Simulation summary

Crystal; Symmetry; System; Functional; Remark; Result; observed
RhCo2Ir2Al5; P4/mmm; on the lattice of RhCo2Ni2Al5; PBEsol; -; magnetic moment 0.04 μB/atom; -
CoNi2Pd; P4/mmm; +2% biaxial strain in the (001) plane, other dimensions held; PBEsol; -; "density of states within about 0.2 eV of the Fermi level 1.186 states/eV per atom; mean Fermi velocity 2.920 10⁵ m/s; spin polarisation near the Fermi level -67.89 %; largest spin moment on one atom 1.807 μB; magnetocrystalline anisotropy (positive for an easy axis) -0.043 meV/atom; magnetocrystalline anisotropy per volume (positive for an easy axis) -0.575 MJ/m³"; -
calcium disulphide; C2/c; -; MACE-MPA-0 (machine-learned potential); -; volume 22.7 Å³/atom; -
Ti6O; P-31c; -1% biaxial strain in the (0001) plane; SevenNet-0 (machine-learned potential); -; "energy relative to the unstrained cell 1.566 meV/atom; mean in-plane stress, positive in tension -1.687 GPa"; -
manganese monoboride; Cmcm; +0.8% biaxial strain in the (010) plane; PBEsol+DMFT; -; "largest lasting moment of a d shell in the paramagnet 1.150 μB; largest instantaneous moment of a d shell 2.179 μB; mass enhancement of the quasiparticles 2.852"; -
FeCo4Zn5; P4/mmm; -; PBEsol; doubtful: it relaxed to a cell whose proportions differ from the given one's by over 8%; magnetic moment 0.66 μB/atom; -
LuAlB2O6; R-3; -; MACE-MPA-0 (machine-learned potential); -; lowest optical phonon at the zone centre (negative if imaginary) 136.8 cm⁻¹; -
Sc4AuCu2Zn; R-3m; -; LDA; -; density of states within about 0.2 eV of the Fermi level 0.774 states/eV per atom; -
AgCu3Au3; I4mm; -; MACE-MPA-0 (machine-learned potential); -; "shear modulus (Hill average) 24.75 GPa; Young's modulus (Hill average) 69.50 GPa; elastic constant C11 147.1 GPa; elastic constant C12 97.36 GPa; elastic constant C13 117.0 GPa; elastic constant C33 125.8 GPa"; -
Pd2NiSn; P4/mmm; -; HSEsol; -; lowest optical phonon at the zone centre (negative if imaginary) 114.0 cm⁻¹; -
KBaAgHfS4; P-42c; -; PBEsol; -; "hole mass (harmonic mean over directions) 1.532 m_e; median energy of the optical transitions 5.218 eV"; -
Cr3Ge; Pm-3n; -4.5% biaxial strain in the (111) plane; r2SCAN; -; "lattice constant a 4.463 Å; density 8.582 g/cm³; mean distance to the nearest neighbour 2.286 Å; shortest distance from Ge to its first shell of neighbours 2.448 Å; longest distance from Ge to its first shell of neighbours 2.541 Å; strain normal to the (111) plane 3.725 %"; "unstrained Cr3Ge (cubic, Pm-3n): density = 7.68 g/cm³ (theoretical); unstrained Cr3Ge (β-W type, Pm-3n): a = 4.614 Å"
La6CuAgAl6Si4; P-62m; -; r2SCAN; -; density of states within about 0.4 eV of the Fermi level 0.442 states/eV per atom; -
K2S5; C2/m; -; MACE-MPA-0 (machine-learned potential); -; formation energy -0.51 eV/atom; K2S5 (P212121): formation enthalpy = -469 kJ/mol, or -0.694 eV per atom (at 298 K, from a table of recommended values)
PbSnSeTe; P4mm; -; PBEsol; -; "lattice constant a 4.388 Å; lattice constant c 12.46 Å; density 7.369 g/cm³; mean distance to the nearest neighbour 2.984 Å; shortest distance from Se to its first shell of neighbours 2.855 Å; longest distance from Se to its first shell of neighbours 3.189 Å"; -
Sr2Au2AsSb; P-6m2; -; MACE-MPA-0 (machine-learned potential); -; formation energy -0.90 eV/atom; -
H5AsCl2; Imm2; -; rev-vdW-DF2; without LO-TO splitting; highest zone-center phonon 2098 cm-1; -
La2Ni4CuSi3; P-4m2; -; SevenNet-0 (machine-learned potential); -; "elastic constant C44 34.47 GPa; Poisson's ratio (Hill average) 0.390; longitudinal speed of sound in a polycrystal 4.727 km/s; transverse speed of sound in a polycrystal 2.010 km/s; elastic Debye temperature 267.4 K"; -
SiS2; I4/mcm; -; rev-vdW-DF2; -; formation energy -0.72 eV/atom; SiS2 (Ibam): formation enthalpy = -0.8658 eV/atom (298 K)
NbMo7; P4/mmm; at 20 GPa; r2SCAN; -; "lattice constant a 4.382 Å; lattice constant c 6.212 Å; density 10.65 g/cm³; mean distance to the nearest neighbour 2.682 Å; shortest distance from Mo to its first shell of neighbours 2.678 Å; longest distance from Mo to its first shell of neighbours 2.693 Å"; -
La4Bi3Te; Pmmm; -; HSE06; -; computed band gap 0.00 eV; -
KAlSeS; P-1; P-1 order with 71% unlike pairs; r2SCAN; -; volume 28.4 Å³/atom; -
Au3NbS3Se; R3m; -; LDA; -; computed band gap 0.39 eV; -
Nb2CrMo; P4/mmm; -; PBEsol; -; volume 15.4 Å³/atom; -